Simulation summary

crystal, symmetry, method, remark, P-wave velocity [km s⁻¹], transverse sound velocity [km s⁻¹], characteristic Debye temperature Θ [K], experiment
LaOs4Sb12, Im-3, vdW-DF2, -, 3.89, 2.24, 245, "Debye temperature = 270 K (single crystal, calorimetric, relaxation calorimetry)"
Er3Al5O12 garnet, -, revPBE+D3, -, 7.11, 4.11, 616, Debye temperature = 630 K
ferroelectric LiTaO3, "R3c, #161", PBEsol, -, 5.74, 3.44, 517, "longitudinal speed of sound = 6.16 km/s, transverse speed of sound = 3.514 km/s (trigonal, 298 K, Hill average of single-crystal elastic constants), Debye temperature = 504 K (single crystal, from elastic constants, tantalum-rich crystal, from measured elastic constants)"
marcasite-type RuSb2, -, PBEsol, -, 5.18, 3.05, 360, "Debye temperature = 359 K (single crystal, calorimetric, specific heat)"
CeTe3, "Cmcm, #63", r2SCAN, -, 2.98, 1.69, 162, -
full-Heusler Ni2ZrSn, -, OFR2, -, 5.14, 2.40, 320, "Debye temperature = 318 K (calorimetric, low-temperature specific heat)"
rhombohedral Sb, "R-3m, #166", r2SCAN+D3, -, 3.45, 2.10, 209, "longitudinal speed of sound = 3.14 km/s (298 K), transverse speed of sound = 1800 m/s (α-As type), Debye temperature = 211 K (rhombohedral, 0 K)"
CaMn2O4, Pbcm, r2SCAN+D4, -, 7.07, 4.11, 611, -
vulcanite CuTe, Pmmn, PBE, -, 1.78, 1.03, 79.7, -
zinc-blende ZnS, F-43m, r2SCAN+D3, -, 5.55, 2.92, 358, "longitudinal speed of sound = 5.31 km/s (sphalerite), transverse speed of sound = 2.56 km/s (sphalerite, mean value for mineral), Debye temperature = 315 K (zincblende)"
NaAlGe, "P4/nmm, #129", r2SCAN+D3, -, 5.03, 2.95, 353, -
B32 LiIn, -, revPBE, -, 2.91, 1.28, 127, -
blue gold (AuIn2), -, revPBE, -, 2.77, 1.37, 155, "Debye temperature = 187 K (CaF2 type, calorimetric, extrapolated to 0 K)"
LiCa3OsO6, "R-3c, #167", revPBE+D3, -, 5.97, 3.38, 488, -
ZnTe, -, vdW-DF-cx, -, 3.73, 2.01, 217, "longitudinal speed of sound = 3.8 km/s (298 K), Debye temperature = 225 K (cubic, single crystal)"
Cr2AlC MAX phase, "P63/mmc, #194", AM05, -, 8.54, 5.18, 772, "longitudinal speed of sound = 7.215 km/s (polycrystal, ultrasonic speeds of sound), transverse speed of sound = 4.45 km/s (polycrystal, ultrasonic speeds of sound), Debye temperature = 644 K (polycrystal, from elastic constants, ultrasonic speeds of sound)"
α-KLuW2O8, -, optB86b-vdW, -, 4.55, 2.31, 322, "Debye temperature = 303 K (calorimetric, T^3 term of the low-temperature heat capacity)"
TiN, -, OFR2, -, 10.2, 6.05, 942, "longitudinal speed of sound = 9.4 km/s (Brillouin scattering), transverse speed of sound = 5.72 km/s (Brillouin scattering), Debye temperature = 636 K (B1, calorimetric, computed per mole of metal atoms, not per mole of all atoms, low-temperature specific heat)"
rhombohedral Sb2Te3, -, optB88-vdW, -, 2.89, 1.71, 167, "longitudinal speed of sound = 2900 m/s, or 2.9 km/s (bulk reference value), transverse speed of sound = 1.75 km/s (polycrystal, 300 K, resonant ultrasound), Debye temperature = 160 K"
CoSb3 skutterudite, -, rev-vdW-DF2, -, 4.71, 2.80, 322, "longitudinal speed of sound = 4.59 km/s, transverse speed of sound = 2.83 km/s (skutterudite, 298 K, 99% dense), Debye temperature = 307 K (skutterudite, 298 K, from elastic constants, 99.5% dense)"
HgCr2Se4, "Fd-3m, #227", PBE+D3, D3 may have made this false, 3.96, 1.86, 220, "Debye temperature = 540 K (spinel, high temperature range)"
LuCoC2, "Amm2, #38", vdW-DF3-opt2, -, 5.83, 3.31, 485, "Debye temperature = 444 K (orthorhombic CeNiC2-type, calorimetric, low temperature specific heat)"
hcp Cd, -, vdW-DF-cx, -, 3.17, 1.68, 196, "longitudinal speed of sound = 2.8 km/s, transverse speed of sound = 1.5 km/s (293 K, isotropic solid), Debye temperature = 168 K (calorimetric, fitted to heat capacity curve)"
B33 ZrNi, Cmcm, revPBE+D3, -, 5.08, 2.20, 286, Debye temperature = 270 K (CrB type)
rocksalt NbC, "Fm-3m, #225", LDA, -, 8.89, 5.29, 782, "Debye temperature = 740 K (NaCl type, from elastic constants)"
hexagonal close-packed Y, -, BEEF-vdW, -, 4.07, 2.33, 240, "longitudinal speed of sound = 4.1 km/s (293 K), transverse speed of sound = 2420 m/s (α), Debye temperature = 256 K (calorimetric)"
chalcopyrite ZnGeAs2, "I-42d, #122", r2SCAN+rVV10, -, 4.95, 2.87, 334, "transverse speed of sound = 2.73 km/s, Debye temperature = 263 K (from elastic constants)"
α-Co, "P63/mmc, #194", revPBE, -, 6.12, 3.33, 495, "longitudinal speed of sound = 5.73 km/s (polycrystal), transverse speed of sound = 3000 m/s, Debye temperature = 445 K (hcp)"
Heusler Pd2HfAl, -, r2SCAN+rVV10, -, 4.38, 1.50, 201, "Debye temperature = 182 K (polycrystal, calorimetric, T³ term of the low-temperature heat capacity)"
YB6, "Pm-3m, #221", rev-vdW-DF2, -, 8.58, 4.55, 635, "Debye temperature = 706 K (CaB6-type cubic, single crystal, calorimetric, low-temperature specific heat)"
rocksalt CdO, -, r2SCAN+rVV10, -, 5.26, 2.58, 368, Debye temperature = 415 K (cubic)
LuCo3B2, "P6/mmm, #191", PBE+D3, -, 6.47, 3.76, 568, "Debye temperature = 476 K (calorimetric, specific heat)"